SrGa2(P2O7)2 in P-1
functional: r2SCAN
elastic constant C45: 7.0 GPa
elastic constant C46: 4.6 GPa
elastic constant C56: 4.6 GPa

orthorhombic perovskite cesium calcium iodide
functional: r2SCAN+rVV10
elastic constant C11: 27.5 GPa
elastic constant C12: 12.3 GPa
elastic constant C13: 15.3 GPa
elastic constant C22: 33.2 GPa
elastic constant C23: 13.4 GPa
elastic constant C33: 20.6 GPa

KTiIO6 in P312
functional: r2SCAN shifted to the HSE06 gap
static index of refraction (electronic only): 1.84
ε_inf: 3.40
optical constant n at 589 nm: 1.89
long-wavelength birefringence: 0.143
birefringence Δn at 589 nm: 0.162
Abbe number (νd): 27

monoclinic barium tellurite (BaTeO₃) in P2₁/m
functional: HSE06
calculated Eg^dir: 3.89 eV
calculated fundamental gap including spin–orbit effects: 3.89 eV
calculated lowest direct energy gap with spin–orbit effects: 3.89 eV
expt.: smallest direct gap = 3.8 eV (powder, diffuse reflectance), band gap = 3.7 eV (powder, diffuse reflectance)